{"compound": "Ga2Al5As4Sb3", "space_group": "R3m, no. 160", "method": "PET-OMat-S (machine-learned potential)", "shear modulus (VRH average) [GPa]": 32.64, "aggregate Young's modulus Y (VRH) [GPa]": 81.83, "elastic constant C11 [GPa]": 101.8, "elastic constant C12 [GPa]": 33.03, "elastic constant C13 [GPa]": 28.52, "elastic constant C33 [GPa]": 115.0}
{"compound": "AgNCO", "space_group": "Cmcm, no. 63", "system": "at 2 GPa", "lab value": "AgNCO (Cmcm) at ambient pressure: optical gap 4.0 eV (optical)", "method": "N12-SX", "calculated electronic band gap [eV]": 2.71}
{"compound": "O3-NaScO2", "space_group": "R-3m, no. 166", "method": "HSE06 hybrid DFT", "calculated Eg (direct) [eV]": 6.553, "median optical transition energy [eV]": 10.39}
{"compound": "VNiSi", "space_group": "Pnma, no. 62", "method": "LAK", "near-Fermi-level density of states (DOS, window half-width ≈ 0.4 eV) [states/eV per atom]": 0.706}
{"compound": "CoCuO4", "space_group": "I41md", "method": "PET-OMat-S (machine-learned potential)", "mean atomic volume [Å³ per atom]": 9.4}
{"compound": "LiBi", "space_group": "Pm-3m, no. 221", "method": "DFT (PBEsol)", "remark": "doubtful", "structural energy difference relative to the P4/mmm form [meV/atom]": 3.89}
{"compound": "MnPd2PtNi4", "space_group": "P4/mmm, no. 123", "method": "DFT (PBEsol)", "total magnetic moment per atom [μ_B/atom]": 0.84}
{"compound": "CaLaCo4As4", "space_group": "P4/mmm", "method": "r2SCAN meta-GGA", "elastic constant C13 [GPa]": 78.33, "elastic constant C33 [GPa]": 98.90, "elastic constant C44 [GPa]": 64.99, "maximum local spin moment [Bohr magnetons]": 0.926, "ν_VRH": 0.269, "longitudinal wave velocity of the polycrystalline aggregate [km s⁻¹]": 4.851}
{"compound": "CuSO4", "space_group": "I-4, no. 82", "method": "AM05", "remark": "doubtful: the cells may be in different spin or electronic states, so their differences needn't come from the stated change", "calculated electronic band gap [eV]": 0.00}
{"compound": "Zr2Sn", "space_group": "Pnma, no. 62", "method": "PET-MAD-S 1.6 (machine-learned potential)", "frequency of the lowest Γ-point optical mode (negative values denote imaginary frequencies) [cm^-1]": 57.01}
{"compound": "Ti3Ir", "space_group": "Fm-3m, no. 225", "method": "HSE06 hybrid DFT", "remark": "not the ground state", "compression modulus [GPa]": 181}
{"compound": "C28H12F4N4O2S2", "space_group": "P-1, no. 2", "method": "r2SCAN+D3(BJ)", "remark": "doubtful: two programs disagree under rVV10", "average electron effective mass [m₀]": 1.85}
{"compound": "Mo3Rh", "space_group": "Pm-3n, no. 223", "method": "PBEsol+DMFT", "maximum PM-phase persistent d-shell moment [Bohr magnetons]": 0.146, "highest instantaneous on-site magnetic moment of the d electrons [Bohr magnetons]": 1.781, "quasi-particle mass in units of the bare band mass": 1.169}
{"compound": "In4AlPAs4", "space_group": "Cm, no. 8", "system": "+2% biaxial strain in the (001) plane", "method": "HSE06 hybrid DFT", "calculated Eg (direct) [eV]": 0.805}
{"compound": "C16H8N2", "space_group": "P-1, no. 2", "system": "at 3 GPa", "method": "rVV10", "calculated Eg (direct) [eV]": 1.190}
{"compound": "YOBr", "space_group": "R-3m, no. 166", "method": "r2SCAN+rVV10", "mean atomic volume [Å³ per atom]": 20.8}